formula; symmetry; theory; result; expt.
strontium magnesium niobate; P-3m1, trigonal; HSE06; "computed smallest direct band-gap energy Eg,dir 4.50 eV; computed band gap including spin-orbit coupling 4.24 eV"; -
Cs3La2CeSe6; C2/m, monoclinic; HSE06; computed smallest direct band-gap energy Eg,dir 3.10 eV; -
C22H36N2O8S2; P-1, triclinic; HSE06; "computed smallest direct band-gap energy Eg,dir 3.97 eV; computed band gap including spin-orbit coupling 3.97 eV"; -
TlMnF6; P-1, triclinic; HSE06; "computed smallest direct band-gap energy Eg,dir 3.25 eV; computed band gap including spin-orbit coupling 3.26 eV"; -
Ag2HgSnTe2S2; Fmm2, orthorhombic; HSE06; "computed smallest direct band-gap energy Eg,dir 0.31 eV; computed band gap including spin-orbit coupling 0.26 eV; computed minimum direct band gap with spin-orbit coupling 0.26 eV"; -
RbBa3BiO6; R-3c, rhombohedral; HSE06; "computed smallest direct band-gap energy Eg,dir 3.19 eV; computed band gap including spin-orbit coupling 3.15 eV; computed minimum direct band gap with spin-orbit coupling 3.21 eV"; -
Na3Ti2VSe6; C2/m; HSE06; computed smallest direct band-gap energy Eg,dir 0.96 eV; -
Ca3GeO; Pnma, orthorhombic; HSE06; "computed smallest direct band-gap energy Eg,dir 0.68 eV; computed band gap including spin-orbit coupling 0.63 eV"; Ca3GeO (Imma): optical gap 0.8 eV (from a Tauc plot for a direct gap, at room temperature, by diffuse reflectance, on a pressed powder), band gap 0.8 eV (powder, diffuse reflectance)
RbNa2Sn2Cl7; Imm2, orthorhombic; HSE06; "computed smallest direct band-gap energy Eg,dir 2.57 eV; computed band gap including spin-orbit coupling 2.38 eV; computed minimum direct band gap with spin-orbit coupling 2.40 eV"; -
Sr2GeN2; P42/mbc, tetragonal; HSE06; "computed smallest direct band-gap energy Eg,dir 0.33 eV; computed band gap including spin-orbit coupling 0.32 eV; computed minimum direct band gap with spin-orbit coupling 0.32 eV"; -
TlAgTiF6; P3, trigonal; HSE06; "computed smallest direct band-gap energy Eg,dir 4.88 eV; computed band gap including spin-orbit coupling 4.73 eV; computed minimum direct band gap with spin-orbit coupling 4.83 eV"; -
C16H28CoN2O8; P-1; r²SCAN+rVV10; computed smallest direct band-gap energy Eg,dir 1.86 eV; -
CeZnF6; R-3; HSE06; "computed smallest direct band-gap energy Eg,dir 4.54 eV; computed band gap including spin-orbit coupling 4.40 eV; computed minimum direct band gap with spin-orbit coupling 4.40 eV"; -
LaAsO3; R3m, rhombohedral; HSE06; "computed smallest direct band-gap energy Eg,dir 5.50 eV; computed band gap including spin-orbit coupling 5.31 eV"; -
NpICl3; P21/m; HSE06; computed smallest direct band-gap energy Eg,dir 2.03 eV; -
C8H7IO; Cc, monoclinic; HSE06; "computed smallest direct band-gap energy Eg,dir 3.80 eV; computed band gap including spin-orbit coupling 3.64 eV; computed minimum direct band gap with spin-orbit coupling 3.66 eV"; -
CeP5; P21/m; HSE06; computed smallest direct band-gap energy Eg,dir 0.66 eV; -
Rb2NpF6; Cmcm; HSE06; computed smallest direct band-gap energy Eg,dir 3.97 eV; -
BaPd(NO2)4·H2O; P21/c, monoclinic; HSE06; "computed smallest direct band-gap energy Eg,dir 3.87 eV; computed band gap including spin-orbit coupling 3.84 eV"; -
Li2PHSe4; Pmn21, orthorhombic; HSE06; "computed smallest direct band-gap energy Eg,dir 2.57 eV; computed band gap including spin-orbit coupling 2.29 eV"; -
Ba2UAs3; C2/m, monoclinic; HSE06; computed smallest direct band-gap energy Eg,dir 1.05 eV; -
cesium hydrogen selenide; P21/m, monoclinic; HSE06; "computed smallest direct band-gap energy Eg,dir 3.55 eV; computed band gap including spin-orbit coupling 3.39 eV"; -
C10H14Cu2N4O8; P-1, triclinic; HSE06; computed smallest direct band-gap energy Eg,dir 4.13 eV; -
K2AgMnBr5; Cmc21, orthorhombic; HSE06; computed smallest direct band-gap energy Eg,dir 4.05 eV; -